How well do first-principles methods describe KCeSe2 (R-3m)?

### Net moment
| source | value | notes |
|---|---|---|
| r2SCAN+rVV10 | 0.25 μB/atom | calculated |
| experiment | 0.25 μB | saturation moment per atom, in a saturating field, in the basal plane, 0.42 K, isothermal magnetization |